compound; symmetry; case; experiment; theory; remark; result
GeSi4C5; R3m; at 1 GPa; -; GFN1-xTB (tight binding); -; computed Eg 0.00 eV
Fe3TeO6; R3; +1.5% uniaxial strain along [0001]; -; PBE; -; total magnetic moment per atom 0.41 Bohr magnetons per atom
NaMgNdHg; F-43m; +2% uniaxial strain along [001]; -; PBEsol; not the ground state; "density of states N(E) averaged over approximately EF ± 0.2 eV 2.362 states/eV per atom; average band velocity magnitude at EF 1.216 10⁵ m/s; spin polarization near the Fermi level 58.61 %; highest spin moment of any atom 3.289 μ_B; strain energy 0.452 meV per atom; uniaxial stress (+ tensile, − compressive) 0.283 GPa"
Nb5C2Ge2Sn; R3m; -; -; rSCAN; -; density of states N(E) averaged over approximately EF ± 0.2 eV 0.727 states/eV per atom
BaLu2Ti; P-6m2; on the lattice of BaLu2Zr; -; PBE; -; computed Eg 0.00 eV
Hf2Zr3S10; -; sheet, +1.2% biaxial strain in its plane; -; PBE; -; lowest optical-branch frequency at the BZ center (negative for an imaginary mode) 27.69 cm^-1
bcc Co; -; -; Co (Fm-3m): volume = 11.13 Å³/atom (291 K, diffraction); MEAM (force field); -; volume 11.1 Å³/atom
SnGe3S4; Cm; -; Ge0.75Sn0.25S (Pnma): smallest direct gap = 1.43 eV (nanostructure, diffuse reflectance); HSE06@PBE; -; computed minimum direct energy gap 1.400 eV
rock-salt ScN; -; -; Debye temperature = 721 K; r²SCAN; -; "Poisson's ratio (Voigt–Reuss–Hill average) 0.189; speed of sound (longitudinal, polycrystalline) 10.14 km/s; vt (polycrystal) 6.283 km/s; θD^el 915.1 K"
MoWCo6; P-6m2; -; -; PET-OMat-S (machine-learned potential); -; lowest optical-branch frequency at the BZ center (negative for an imaginary mode) 119.6 cm^-1
Cd3HgZnSe5; Cm; Cm order with 67% unlike pairs; -; LDA; doubtful: it includes the strain energy of another functional's geometry; total energy with respect to the Cm configuration with 33% unlike-atom pairs 0.988 meV per atom
SnGe5Si2; P3m1; -1.5% uniaxial strain along [0001], other dimensions held; -; GFN1-xTB (tight binding); -; "density of states N(E) averaged over approximately EF ± 0.2 eV 0.107 states/eV per atom; strain energy 2.371 meV per atom; uniaxial stress (+ tensile, − compressive) -2.061 GPa"
CrPtS4; P2/m; -1.5% uniaxial strain along [001]; -; PBE; -; total magnetic moment per atom 0.42 Bohr magnetons per atom
GaAs; P6_3/mmc; -; GaAs (F-43m): formation enthalpy = -17.7 kcal/mol (298 K); PET-OMAD-S (machine-learned potential); -; ΔEf -0.02 eV per atom
KLiBi2O6; R3; -; -; PBEsol; -; "unit-cell edge length a 5.740 Å; cell length c 14.43 Å; density ρ 6.774 g/cm^3; avg. NN distance rNN 2.148 Å"
HfZrSn2Se8; -; freestanding sheet, +2.4% uniaxial strain in its plane, at right angles to a shortest lattice vector, other dimensions held; -; vdW-DF2; -; vacuum work function 6.12 eV